Calculated properties

LiNbO3-type MgTiO3 in R3c, Sr substituting for Ti, 1 in 8
functional: DFT (PBEsol)
substitution energy E_sub: 7.1 eV

Nb8V2Mo in C2/m, no. 12, (001) slab, film 10.6 angstroms in thickness
functional: DFT (r2SCAN)
near-Fermi-level density of states (DOS, window half-width ≈ 0.2 eV): 1.270 states/eV per atom

Y5ScAl4 in P4/mmm, no. 123, (110) slab, film 5.0 angstroms in thickness
functional: WC
remark: doubtful: it includes the strain energy of another functional's geometry
γ_surf: 1.3 J m⁻²

KNa2P in Pmmn, no. 59, F_{i}^{0}, 32 atoms per supercell, pure elements as reference
functional: N12
remark: doubtful: it includes the strain energy of another functional's geometry
E_f: -4.4 eV

Ti2Sn in P6_3/mmc, no. 194
functional: PBEsol+SOC
remark: doubtful: the average over energy may be far from the value at the Fermi level itself, and can even change the other way
near-Fermi-level density of states (DOS, window half-width ≈ 0.4 eV): 0.957 states/eV per atom

Pd3AsSe in C2/m, no. 12
functional: DFT (r2SCAN)
near-Fermi-level density of states (DOS, window half-width ≈ 0.2 eV): 0.556 states/eV per atom

Ir2O2F3, (001) film, about 11 Å thick (on the ordered crystal's own axes), with Br for the outermost F
functional: DFT (r2SCAN)
remark: doubtful: the cells may be in different spin or electronic states, so their differences needn't come from the stated change
near-Fermi-level density of states (DOS, window half-width ≈ 0.2 eV): 0.325 states/eV per atom

Ga2AlN3 in P31m, no. 157, Al_{i}^{0}, 36-atom simulation cell
functional: DFT (r2SCAN)
maximum change in position of a host atom: 0.594 Å

CdO (cadmium oxide) in Fm-3m, no. 225, Li_{i}^{0}, 32-atom simulation cell
functional: rSCAN
near-Fermi-level density of states (DOS, window half-width ≈ 0.4 eV): 0.035 states/eV per atom

La3Ag5Zn6 in C2/m, no. 12, C_{i}^{0}, 28 atoms per supercell, pure elements as reference
functional: hybrid DFT (HSE06)
remark: doubtful: it includes the strain energy of another functional's geometry
E_f: 2.3 eV

perovskite YTiO3 in Pnma, no. 62
functional: DFT (r2SCAN)
near-Fermi-level density of states (DOS, window half-width ≈ 0.4 eV): 0.195 states/eV per atom
electron spin polarization in an energy window around E_F: 98.58 %
largest single-site spin moment (m_max): 0.713 μB
experimental value: ordered moment = 0.753 μB (for Ti, 2 K, neutron powder diffraction)

PtS2 (platinum disulfide) in Pbca, no. 61, 2D sheet, thickness 1 layer
functional: vdW-DF-cx
CBM depth below vacuum: 3.8 eV

TiCo3, thin film exposing the (0001) face, thickness ≈ 8 Å, Mn substituted for the outermost Ti
functional: DFT (PBEsol)
magnetization M: 1.0 μ_B/atom

Ag2HgSnS2Te2 in C2, no. 5, In_{Hg}, substitution level 1/4
functional: r²SCAN+D3(BJ)-ATM
remark: doubtful: it includes the strain energy of another functional's geometry
substitution energy E_sub: -0.4 eV

Sr6PtBi2 in P-62m, no. 189, Sr_{Bi}^{0}, 27-atom simulation cell
functional: hybrid DFT (HSE06)
near-Fermi-level density of states (DOS, window half-width ≈ 0.4 eV): 0.528 states/eV per atom

Nb, (001) film, about 14 Å thick, with Ti for the outermost Nb
functional: DFT (PBEsol)
E_vac − E_F: 4.1 eV

Pt3CuAl2 in P4/mmm, no. 123, (110) slab, film 6.0 angstroms in thickness
functional: HSE12s+SOC
theoretical E_g: 0.0 eV

Mn in P63/mmc
functional: DFT (PBEsol)
near-Fermi-level density of states (DOS, window half-width ≈ 0.2 eV): 1.195 states/eV per atom
average band velocity magnitude at E_F: 3.011 10⁵ m/s

TiTa2Mo3 in P4/mmm, no. 123
functional: DFT (PBEsol)
theoretical E_g: 0.0 eV

Rb2LiRhBr6 in P-3m1, no. 164, (11-20) slab, film 14.5 angstroms in thickness
functional: hybrid DFT (HSE06)
ionization energy: 6.8 eV

Li6Ta6O17N in P1, no. 1
functional: AM05
largest single-site spin moment (m_max): 0.495 μB

Fe4CoGa in Cm, no. 8
functional: DFT (PBEsol)
theoretical E_g: 0.0 eV

V3CrRh20 in Fmm2
functional: DFT (r2SCAN)
mean V–neighbor distance (12 nearest neighbors): 2.672 Å

BaIn2P2 in C2/m
functional: r²SCAN0
theoretical E_g: 1.5 eV

SnP2O6F2 in P-3, no. 147
functional: HSE06+D3
theoretical E_g: 6.7 eV

Zr2B in R-3m, no. 166, S_{B}, substitution level 1/8
functional: PET-OMAD-S (machine-learned potential)
substitution energy E_sub: 1.4 eV

MgCoGe in P4/nmm
functional: DFT (r2SCAN)
near-Fermi-level density of states (DOS, window half-width ≈ 0.4 eV): 0.524 states/eV per atom

L10 titanium aluminide, Mg_{Al}, 6.25% Mg doping
functional: OFR2
near-Fermi-level density of states (DOS, window half-width ≈ 0.4 eV): 0.888 states/eV per atom

Mg2Cd2S3Te in P3m1, no. 156, (11-20) slab, film 8.4 angstroms in thickness
functional: DFT (r2SCAN)
theoretical smallest direct gap: 2.245 eV

ZrNb2VN4 in Imm2, (100) surface, 4.5 Å film
functional: DFT (PBEsol)
near-Fermi-level density of states (DOS, window half-width ≈ 0.2 eV): 0.782 states/eV per atom

Ba2Au6ZnGa in R-3m, no. 166
functional: optB88-vdW
near-Fermi-level density of states (DOS, window half-width ≈ 0.4 eV): 0.387 states/eV per atom

Ti2BN in Cmcm, no. 63, (001) slab, film 6.0 angstroms in thickness
functional: HISS
near-Fermi-level density of states (DOS, window half-width ≈ 0.2 eV): 0.299 states/eV per atom